PBEsol run on monoclinic AlBNP (space group Cm), -0.5% strain applied along the [001] axis finished: volume per atom = 11.8 Å³/atom
PBEsol run on cubic calcium fluoride (space group Fm-3m) finished: volume per atom = 13.2 Å³/atom [observed: volume = 13.58 Å³/atom (diffraction)]